Simulation summary

1. SnSe (tin selenide) in P3m1: r2SCAN+rVV10 volume 30.5 Å³/atom [experimental value: SnSe (Fm-3m): volume = 27.27 Å³/atom (diffraction)]
2. Os2Re5B4 in R3m: DFT (r2SCAN) volume 11.6 Å³/atom
3. H2O2Cl4 in P21/c: r2SCAN+D3 volume 18.6 Å³/atom
4. Al4Ce3Si6 in P-3m1: DFT (r2SCAN) volume 21.0 Å³/atom
5. GeAs4Te7 in P3m1: rev-vdW-DF2 volume 28.0 Å³/atom
6. LuCo2InO6 in P21/m, no spin: DFT (r2SCAN) volume 9.8 Å³/atom
7. Ga6Fe6Sc in Immm: DFT-PBE volume 13.9 Å³/atom [experimental value: volume = 13.99 Å³/atom (diffraction)]
8. Be3Co4P in P1: DFT (r2SCAN) volume 9.3 Å³/atom
9. HgCaO2 in R-3m: DFT-PBE volume 17.9 Å³/atom
10. IrBiLaO6 in P-1: DFT (r2SCAN) volume 14.4 Å³/atom
11. Y2Cr3O12 (yttrium chromate(VI)) in R32: r2SCAN+U volume 19.7 Å³/atom
12. Tl4RbS3 in I422: DFT-PBEsol volume 29.6 Å³/atom
13. Cu3O4 in Cmmm: r2SCAN+rVV10 volume 11.3 Å³/atom
14. Sr2CdBr6 in R-3m: DFT (r2SCAN) volume 35.6 Å³/atom
15. CrMgK2F6 in P4/mbm: r2SCAN+U volume 13.6 Å³/atom
16. BaIr2Si2 in P21/c: r2SCAN+rVV10 volume 20.4 Å³/atom
17. Cs2ClF in P4/mmm: DFT (r2SCAN) volume 36.2 Å³/atom
18. CH3PCl3 in Cm: r2SCAN+D4 volume 21.0 Å³/atom
19. AuAgCs2Cl6 in C2221: r2SCAN+rVV10 volume 30.2 Å³/atom [experimental value: AuAgCs2Cl6 (Fm-3m): volume = 28.53 Å³/atom (diffraction)]
20. Ru2LaAs2 in I4/mmm: DFT (r2SCAN) volume 19.1 Å³/atom
21. PdCsFrBr4 in Pmmm: r2SCAN+rVV10 volume 41.8 Å³/atom
22. AlMn3C in Pm-3m: DFT (r2SCAN) volume 12.4 Å³/atom
23. NaYVO4 in P-421m: r2SCAN+U volume 12.1 Å³/atom
24. CuLi5Se3 in Imm2: r2SCANh volume 17.2 Å³/atom